Computed values

crystal & space group & system & experiment & functional & remark & result \\
\hline
Ga$_{5}$PRu$_{6}$ & Immm & - & - & r²SCAN & - & cell volume per atom 13 Å3/atom \\
AsNiTi$_{2}$ & P2$_{1}$/m & - & - & r²SCAN & - & volumetric mass density 6.402 g/cm3; nearest-neighbor distance averaged over all atoms 2.449 Å; a 5.000 Å; b-axis length 3.567 Å; unit-cell edge length c 7.094 Å; conventional unit-cell parameter β 109.9 degrees \\
GeNbZn$_{2}$ & P4/mmm & - & - & PBEsol & - & lowest zone-center optical phonon frequency (negative if imaginary) 95.59 1/cm \\
Al7Sb5As2 & R3m & +2% biaxial strain in the (0001) plane & - & r²SCAN & - & cell volume per atom 28 Å3/atom \\
Ba4Zr3Se10 & I4/mmm & - & - & r²SCAN+D3(BJ) & - & formation energy per atom -2.0 eV atom⁻¹ \\
Ta3NbO10 & P1 & - & - & DD-RSH-CAM & - & calculated lowest direct bandgap 5.349 eV \\
ordered Sr$_{0.5}$Ca$_{0.5}$AgAs$_{0.5}$P$_{0.5}$ & P-3m1 & (0001) in-plane biaxial strain of +3% & - & SevenNet-0 (machine-learned potential) & - & total energy per atom referenced to zero strain 16.04 meV atom⁻¹; mean in-plane stress σ$_{∥}$ (positive = tensile) 3.533 GPa \\
AlGa5N5As & P3m1 & at 12 GPa & - & rev-vdW-DF2 & - & mean density of states in a window of roughly ±0.4 eV centred on E$_{F}$ 0.148 states/eV per atom \\
GeHf$_{3}$Si$_{2}$Ta$_{3}$ & P-62m & - & - & PBEsol & - & formation energy per atom -0.4 eV atom⁻¹ \\
Al$_{2}$FeIr$_{2}$MnTi$_{2}$ & P-4m2 & - & - & HSE12 & doubtful: the cell isn't fully relaxed & calculated band-gap energy 0.0 eV \\
NaAu3ZrTe4 & Imm2 & - & - & SevenNet-l3i5 (machine-learned potential) & - & cell volume per atom 32 Å3/atom \\
C$_{5}$OsSe$_{5}$ & C2/c & - & - & r²SCAN+rVV10 & - & effective mass of electrons 1.85 m₀ \\
MgMo5S8 & F-43m & - & - & r²SCAN & - & formation energy per atom -0.8 eV atom⁻¹ \\
Cd$_{5}$SSe$_{5}$Zn & P3m1 & (0001)-plane biaxial strain: -3%, cell clamped out of plane & - & GLLB-SC & - & effective mass of electrons 0.12 m₀ \\
In$_{2}$O$_{5}$Sn$_{2}$ & P-3m1 & in the unit cell of In$_{2}$Zn$_{2}$O$_{5}$ & - & LDA & - & mean density of states in a window of roughly ±0.2 eV centred on E$_{F}$ 0.081 states/eV per atom \\
AgAu$_{3}$Sn$_{3}$ & Cm & (100) in-plane biaxial strain of -1% & - & r²SCAN & - & cell volume per atom 22 Å3/atom \\
BrErS & Pmmn & - & - & PET-OMat-S+D3(BJ) (machine-learned potential) & doubtful: the cell is unstable against strain in DFT & G$_{H}$ 16.90 GPa; E$_{Hill}$ 41.10 GPa; polycrystalline Poisson's ratio ν (Hill average) 0.216 \\
GaPt$_{2}$Sc$_{3}$ & Immm & - & - & r²SCAN & - & cell volume per atom 19 Å3/atom \\
Cd$_{3}$S$_{2}$Te & Cm & (001) in-plane biaxial strain of +3% & - & HSE06 & - & maximum distance from S to its first-shell neighbors 2.681 Å; strain component in the direction normal to (001) -2.358 % \\
TaNi2B4 & Immm & at 1.5 GPa & - & PBEsol & - & mean density of states in a window of roughly ±0.2 eV centred on E$_{F}$ 0.389 states/eV per atom \\
Pb3SiO5 & I4/mcm & on the lattice of Ba3SiO5 & - & HSE06 & - & nearest-neighbor distance averaged over all atoms 2.031 Å \\
O$_{6}$SnV$_{2}$ & C2/c & - & - & MACE-MPA-0 (machine-learned potential) & without LO-TO splitting & highest Γ-point phonon frequency 852 1/cm \\
ordered Mg$_{0.4}$Cd$_{0.6}$S$_{0.6}$Se$_{0.4}$ & Imm2 & -1% uniaxial deformation along [001] & - & PBEsol & - & reciprocal of the direction-averaged inverse hole effective mass 0.434 m₀; total energy per atom referenced to zero strain 0.213 meV atom⁻¹; uniaxial stress (+ tensile, − compressive) -0.227 GPa \\
3R-CuO$_{2}$Sc & - & (11-20) in-plane biaxial strain of +3% & - & r²SCAN & doubtful & reciprocal of the direction-averaged inverse hole effective mass 1.058 m₀ \\
NbWC2 & Pmm2 & +3% uniaxial strain along [100] & - & PBEsol & - & cell volume per atom 11 Å3/atom \\
C5H7Cl2N5 & Pnma & - & - & LDA & doubtful & reciprocal of the direction-averaged inverse hole effective mass 2.546 m₀ \\
RuTa$_{2}$W$_{2}$ & I4/mmm & - & - & r²SCAN & - & bulk modulus K 278 GPa \\
ordered Na$_{0.8}$K$_{0.2}$I & R-3m & - & - & GW (G0W0 from r²SCAN) & - & calculated lowest direct bandgap 5.919 eV \\
GaIn$_{3}$PdSr & Cm & -0.5% uniaxial deformation along [010] & - & PBEsol & - & cell volume per atom 23 Å3/atom \\
PbS & R3m & - & PbS (Fm-3m): volume 26.15 Å³/atom (diffraction) & PET-MAD-S 1.6 (machine-learned potential) & - & cell volume per atom 32 Å3/atom \\
La2Pd4Pt2Si & C2/m & - & - & r²SCAN & - & mean density of states in a window of roughly ±0.2 eV centred on E$_{F}$ 0.389 states/eV per atom \\
Al$_{2}$YZn$_{3}$ & Cmmm & - & - & BLYP & doubtful: it includes the strain energy of another functional's geometry & formation energy per atom -0.4 eV atom⁻¹ \\